hexagonal lanthanum disilicide (P6/mmm, hexagonal); GGA-PBE; lowest optical phonon at the zone centre (negative if imaginary): 80.25 cm⁻¹
tetragonal Li<sub>4</sub>WO<sub>4</sub> (I4/m, tetragonal); GGA-PBEsol; lattice constant a: 7.588 Å; lattice constant c: 3.230 Å; density: 4.923 g/cm³; mean distance to the nearest neighbour: 1.909 Å; shortest distance from Li to its first shell of neighbours: 1.908 Å; longest distance from Li to its first shell of neighbours: 2.038 Å
rhombohedral ordered In<sub>0.75</sub>Ga<sub>0.25</sub>As<sub>0.5</sub>Sb<sub>0.5</sub> (R3m, rhombohedral); vdW-DF-cx; shear modulus (Hill average): 20.53 GPa; Young's modulus (Hill average): 53.95 GPa; elastic constant C11: 76.54 GPa; elastic constant C12: 40.08 GPa; elastic constant C13: 27.28 GPa; elastic constant C33: 92.72 GPa
hexagonal tungsten(IV) oxide (P6<sub>3</sub>/mmc, hexagonal); GLLB-SC; computed band gap: 1.73 eV
MgCdCl4, sheet; HSE; ionization potential: 8.84 eV
Ta2PtNiSi2 (P21/m); GGA-PBEsol; volume: 14.0 Å³ per atom
ZrBeSi (P63/mmc), -1.5% biaxial strain in the (10-10) plane; CHGNet 0.3.0 (machine-learned potential); energy relative to the unstrained cell: 3.452 meV/atom; mean in-plane stress, positive in tension: -2.562 GPa
orthorhombic CaPbZrTiO<sub>6</sub> (Pmm2, orthorhombic); GGA-PBEsol; bulk modulus: 111 GPa
monoclinic In<sub>3</sub>GaAl<sub>2</sub>N<sub>6</sub> (Cm, monoclinic), +2.4% (001) biaxial strain, out-of-plane dimension fixed; rev-vdW-DF2; mean electron effective mass: 0.11 electron masses
monoclinic Zn<sub>2</sub>PbSb (Pm, monoclinic); LDA; computed band gap: 0.00 eV
MnSe2O6 (P21/c); LAK (remark: doubtful); mean electron effective mass: 1.19 electron masses
tetragonal ordered Hf<sub>0.5</sub>Ti<sub>0.5</sub>O<sub>2</sub> (P-4m2, tetragonal); PET-OMat-S (machine-learned potential); volume: 10.7 Å³ per atom
monoclinic CuZnO<sub>2</sub> (Cm, monoclinic); MACE-MPA-0 (machine-learned potential); volume: 12.1 Å³ per atom
monoclinic ordered ScMg<sub>0.5</sub>Cd<sub>0.5</sub>GaO<sub>4</sub> (Pm, monoclinic); LDA; computed band gap: 2.42 eV
Ti3MoCN (Imm2); GGA-PBE; volume: 13.0 Å³ per atom
SbBP2 (R3m), at 4.5 GPa; GGA-PBEsol; volume: 16.4 Å³ per atom
cubic AlB<sub>3</sub>As<sub>4</sub> (P-43m, cubic); GGA-PBEsol; volume: 15.9 Å³ per atom
orthorhombic dilithium cuprate (Imm2, orthorhombic); PBE+D3(BJ) (remark: doubtful: it includes the strain energy of another functional's geometry); energy relative to the Immm order: 207.8 meV/atom
trigonal ordered CoNi<sub>3</sub>Si<sub>1.5</sub>Ge<sub>0.5</sub> (P3m1, trigonal), under 15 GPa pressure; GGA-PBE; density of states within about 0.4 eV of the Fermi level: 0.589 states/eV per atom
B1 yttrium monobismuthide; TPSS; volume: 31.4 Å³ per atom
cubic cobalt metal (Fm-3m, cubic); r²SCAN; volume: 10.8 Å³ per atom [measured: volume = 11.13 Å³/atom (diffraction)]
Fe3Ni2 (P4/mmm), -1% biaxial strain in the (001) plane; GGA-PBEsol; lattice constant a: 2.418 Å; lattice constant c: 18.27 Å; density: 8.861 g/cm³; mean distance to the nearest neighbour: 2.418 Å; shortest distance from Fe to its first shell of neighbours: 2.418 Å; longest distance from Fe to its first shell of neighbours: 2.584 Å
wurtzite BeO (P63mc), +3% uniaxial strain along [0001], other dimensions held; HSE06@PBE; computed band gap: 9.11 eV [measured: unstrained BeO (P63mc): band gap = 10.6 eV]
L10 NiPt (P4/mmm); GGA-PBEsol; lowest optical phonon at the zone centre (negative if imaginary): 184.1 cm⁻¹
diamond cubic Si (Fd-3m); GGA-PBE; volume: 20.5 Å³ per atom [measured: volume = 20.02 Å³/atom (diffraction)]
Mn2InO4 (Fd-3m); PBE+U; lattice constant a: 8.918 Å
L10 NiFe (P4/mmm); MACE-MPA-0 (machine-learned potential); lowest optical phonon at the zone centre (negative if imaginary): 167.7 cm⁻¹
monoclinic MoReS<sub>4</sub> (C2/m, monoclinic), under uniaxial strain of -1% in the [001] direction; r2SCAN+D3(BJ); density of states within about 0.4 eV of the Fermi level: 0.414 states/eV per atom; energy relative to the unstrained cell: 0.828 meV/atom; uniaxial stress, positive in tension: -1.502 GPa
monoclinic AuCu<sub>2</sub>SbO<sub>4</sub> (P2/m, monoclinic); RPBE; formation energy: -0.32 eV per atom
hexagonal ordered W<sub>0.5</sub>Mo<sub>0.5</sub>O<sub>2</sub> (P-6m2, hexagonal), under uniaxial strain of +0.5% in the [1-100] direction; LDA (remark: without LO-TO splitting); highest zone-center phonon frequency: 744 cm⁻¹
triclinic ordered KLi<sub>4</sub>Ta<sub>0.5</sub>Nb<sub>0.5</sub>O<sub>5</sub> (P1, triclinic); LDA; volume: 10.3 Å³ per atom
cubic Sr<sub>4</sub>Bi<sub>3</sub> (I-43d, cubic); HSE; computed band gap: 0.00 eV